DFT results

With MACE-MPA-0 (machine-learned potential), we obtain for Ba2Zn2SiPb in P-6m2 a V/N of 30.7 Å^3/atom. With DFT-LDA, we obtain for MgP2 in Pna21 (in the unit cell of HgP2) a calculated smallest valence-to-conduction band gap at the same k-point of 1.468 eV. Calculations on Ti2Cr in Cmcm with HSE06 hybrid DFT yield a V/N of 15.1 Å^3/atom. With DFT (PBEsol), we obtain for MgCu2SiSSe3 in Cm a softest optical mode frequency at q = 0 (negative if unstable) of 57.28 cm-1. Calculations on Cs2NiF5 in P4/mmm (-3.6% strain along the [001] axis, no transverse cell relaxation) with r²SCAN+rVV10 yield a magnetization M of 0.00 Bohr magnetons per atom. Calculations on Zn5HgS2Te4 in P3m1 with HISS yield a calculated Eg of 0.93 eV. With r²SCAN+SOC, we obtain for CaZnAgIn in F-43m a density of states N(E) averaged over approximately EF ± 0.2 eV of 0.303 states/eV per atom and a mean Fermi velocity ⟨vF⟩ of 9.188 10⁵ m/s. With SG4, we obtain for MgY2Al in Fm-3m (remark: without LO-TO splitting) an ω_max(Γ) of 240 cm-1. Calculations on ScSb3S6 in R-3 with DFT-LDA yield a hole conductivity effective mass (directional harmonic mean) of 0.629 m₀. With r2SCAN meta-GGA, we obtain for Ba2CaSeO6 in Fm-3m a calculated smallest valence-to-conduction band gap at the same k-point of 3.068 eV. Calculations on TaTiN2 in Cmc21 with DFT (PBEsol) (remark: without LO-TO splitting) yield an ω_max(Γ) of 611 cm-1. With MACE-MPA-0 (machine-learned potential), we obtain for Ti4ZnInO2 in P-6m2 a V/N of 13.7 Å^3/atom. With HSEsol+SOC, we obtain for CaSF in C2/m a bulk modulus B0 of 68 GPa. Calculations on LiLaNBr in R3m with DFT (PBEsol) yield an elastic tensor component C13 of 26.00 GPa, an elastic tensor component C33 of 68.40 GPa, an elastic tensor component C44 of 8.14 GPa, a Poisson's ratio (Hill) of 0.360, a longitudinal sound velocity vl (polycrystalline) of 3.753 km/s and a transverse sound velocity vt of the polycrystalline aggregate of 1.755 km/s. Calculations on MoNi in Pmma with HSEsol yield a density of states N(E) averaged over approximately EF ± 0.2 eV of 0.610 states/eV per atom and a mean Fermi velocity ⟨vF⟩ of 4.239 10⁵ m/s. Calculations on Pb2Cd2S3Te in Pm (+4.5% [010] uniaxial strain) with r2SCAN meta-GGA yield a softest optical mode frequency at q = 0 (negative if unstable) of 24.34 cm-1, a direction-averaged optical dielectric constant of 7.685 and a mean long-wavelength refractive index of 2.772. With SG4, we obtain for B2 CoGa in Pm-3m (at 6 GPa) a density of states N(E) averaged over approximately EF ± 0.2 eV of 0.672 states/eV per atom and a mean Fermi velocity ⟨vF⟩ of 2.717 10⁵ m/s. Calculations on HfZr2Al in I4/mmm with r2SCAN meta-GGA yield a V/N of 20.9 Å^3/atom. With HSE06 hybrid DFT, we obtain for AgInCl4 in I-4 (in the unit cell of NaInCl4) (remark: doubtful: it relaxed to a cell whose proportions differ from the given one's by over 8%) a calculated smallest valence-to-conduction band gap at the same k-point of 3.954 eV. Calculations on MgPtSi in F-43m with DFT-LDA yield a formation enthalpy of -0.57 eV/atom. With r2SCAN meta-GGA, we obtain for zircon-type ScVO4 in I41/amd (remark: without LO-TO splitting) an ω_max(Γ) of 939 cm-1. Experimentally, it has a highest zone-centre phonon of 914.2 cm⁻¹ (powder, Raman). Calculations on PbSc2HfO6 in R3 with r²SCAN+rVV10 yield a V/N of 12.9 Å^3/atom. With EAM (force field), we obtain for ordered TaW0.5Mo0.5 in F-43m a softest optical mode frequency at q = 0 (negative if unstable) of 158.0 cm-1. Calculations on Cu4Ni2Sn3Sb3 in R32 (+1% biaxial strain in the (11-20) plane) with HSE06 hybrid DFT yield a density of states N(E) averaged over approximately EF ± 0.4 eV of 0.334 states/eV per atom, a strain energy per atom of 1.417 meV atom⁻¹ and a mean in-plane normal stress in the tension-positive convention of 1.181 GPa.